Cu2PtV2O7 in Imma, #74 was studied in PBE+U, where its maximum atom-resolved spin moment equals 0.000 μ_B.

MnCl3 in R-3, #148 was studied in rev-vdW-DF2, where its maximum atom-resolved spin moment equals 3.671 μ_B.

When unstrained Li2CoCl4 (Cmmm) is measured, the ordered moment is 2.1 μB (for Co, 1.5 K, zero-field neutron powder diffraction). Within LDA (VWN)+U, Li2CoCl4 in Cmmm, #65 (+1% axial strain in the [010] direction) is found to have a maximum atom-resolved spin moment of 2.623 μ_B.

As measured, YMnO3 (hexagonal, P63cm) has an ordered moment of 3.24 μB (for Mn, 6 K, neutron powder diffraction). Within GGA-PBE, YMnO3 in R-3c is found to have a maximum atom-resolved spin moment of 3.278 μ_B.

Within rSCAN, Mn2SeTe in P2/m (+3% uniaxial strain along [001]) is found to have a maximum atom-resolved spin moment of 4.288 μ_B.

In experiments on BiFeO3 (R3c), the ordered moment is 3.9 μB (for Fe, give or take 0.2, including the spin that spreads onto neighbouring oxygen, at 5 K, by inelastic neutron scattering, on a single crystal). Within HSE, R-phase BiFeO3 (remark: not the ground state) is found to have a maximum atom-resolved spin moment of 4.226 μ_B.

Experimentally, NaFeF3 (Pnma) has an ordered moment of 4.246 μB (for Fe, 2 K, neutron powder diffraction). NaFeF3 in Cmcm (spins ferromagnetic) was studied in PBEsol+U, where its maximum atom-resolved spin moment equals 3.600 μ_B.

As measured, FePO4 (Pnma) has an ordered moment of 4.15 μB (for Fe, at 2 K, by neutron diffraction, on a powder). FePO4 in Cmcm (-2% biaxial strain in the (001) plane) was studied in GGA-PBE, where its maximum atom-resolved spin moment equals 4.001 μ_B, its total energy per atom referenced to zero strain equals 7.157 meV per atom and its mean in-plane stress σ∥ (positive = tensile) equals -4.820 GPa.

MnFe2Al in I4/mmm (-1% biaxial strain in the (100) plane) was studied in HSE, where its maximum atom-resolved spin moment equals 3.140 μ_B.

Within PBE+U, sigma-Ni2P2O7 (biaxial ε∥ = -1%, (001) plane) (remark: not the ground state) is found to have a maximum atom-resolved spin moment of 1.748 μ_B.

A free-standing 2D crystal of VOBr (biaxial in-plane strain ε = -0.75%) was studied in r²SCAN, where its maximum atom-resolved spin moment equals 1.881 μ_B.

Measurements on Li2NiW2O8 (P-1) find an ordered moment of 1.8 μB (triclinic, for Ni, 1.5 K, neutron powder diffraction). Li2NiW2O8 in P-1, #2 was studied in r²SCAN, where its maximum atom-resolved spin moment equals 1.690 μ_B.

Within PBE+U, NiZnZrO4 in C2, #5 is found to have a maximum atom-resolved spin moment of 1.820 μ_B.

GdPt2In7 in I4/mmm was studied in PBE+U, where its maximum atom-resolved spin moment equals 6.940 μ_B.

Within GGA-PBE, VP2O7 in P21, #4 (biaxial ε∥ = +2.4%, (100) plane) is found to have a maximum atom-resolved spin moment of 0.797 μ_B, a total energy per atom referenced to zero strain of 3.949 meV per atom and a mean in-plane stress σ∥ (positive = tensile) of 2.470 GPa.

DyBi2O4I in P4/mmm, #123 was studied in GGA-PBE, where its maximum atom-resolved spin moment equals 4.823 μ_B.

Within GGA-PBE, Zr9Fe7Ga14 in Fm-3m, #225 is found to have a maximum atom-resolved spin moment of 0.000 μ_B.

Within HSEsol, GdLuO3 in P3m1, #156 is found to have a maximum atom-resolved spin moment of 6.848 μ_B.

Sr5NiCr4O14 in C2/m, #12 was studied in PBE+U, where its maximum atom-resolved spin moment equals 2.850 μ_B.

Within GGA-PBE, LiNi2Si3 in I41/amd, #141 is found to have a maximum atom-resolved spin moment of 0.000 μ_B.

V4MnB2Ge in I4/mcm, #140 was studied in GGA-PBE, where its maximum atom-resolved spin moment equals 0.870 μ_B.

Within r²SCAN, LiNi2PbF9 in C2/c, #15 is found to have a maximum atom-resolved spin moment of 1.750 μ_B.

Experimentally, CrBr3 (R-3) has an ordered moment of 2.83 μB (rhombohedral BiI3 type, for Cr, polarized neutron diffraction). CrBr3 in R-3 was studied in GGA-PBE, where its maximum atom-resolved spin moment equals 2.761 μ_B.

When unstrained MnS (α, Fm-3m) is measured, the ordered moment is 5 μB (for Mn, low temperature, neutron diffraction). MnS in R-3m, #166 (-0.8% axial strain in the [0001] direction) was studied in GGA-PBE, where its maximum atom-resolved spin moment equals 4.035 μ_B, its total energy per atom referenced to zero strain equals 0.395 meV per atom and its applied uniaxial stress (σ > 0 for tension) equals -0.726 GPa.

Within HSEsol, Ba2OsGaO6 in Fm-3m, #225 (at the lattice parameters of Sr2OsGaO6) is found to have a maximum atom-resolved spin moment of 1.362 μ_B.

Within MS2, Pr2O3 in P-3m1, #164 (-1% axial strain in the [0001] direction) is found to have a maximum atom-resolved spin moment of 1.886 μ_B.

BaLa2FeO6 in R-3, #148 was studied in DFT-LDA, where its maximum atom-resolved spin moment equals 1.629 μ_B.

FeNiHf2O6 in R3, #146 was studied in GGA-PBEsol, where its maximum atom-resolved spin moment equals 3.657 μ_B.

Ca4Cr6WO16 in C2, #5 was studied in r²SCAN, where its maximum atom-resolved spin moment equals 2.760 μ_B.

MgP2Cr2O10 in P1, #1 was studied in GGA-PBE, where its maximum atom-resolved spin moment equals 2.032 μ_B.

Cr12Mn11B6 in Fm-3m, #225 was studied in GGA-PBE, where its maximum atom-resolved spin moment equals 2.290 μ_B.

Li2MnCl4 in Fmmm, #69 (biaxial ε∥ = +1.5%, (001) plane) was studied in GGA-PBE, where its maximum atom-resolved spin moment equals 4.391 μ_B, its total energy per atom referenced to zero strain equals 1.308 meV per atom and its mean in-plane stress σ∥ (positive = tensile) equals 0.760 GPa.